C4H11NO2S [#31] was studied in r2SCAN+D3(BJ), where its average volume per atom equals 8.4 Å³ per atom. When C4H11NO2S (Pmn21) is measured, the volume is 8.89 Å³/atom (100 K, diffraction).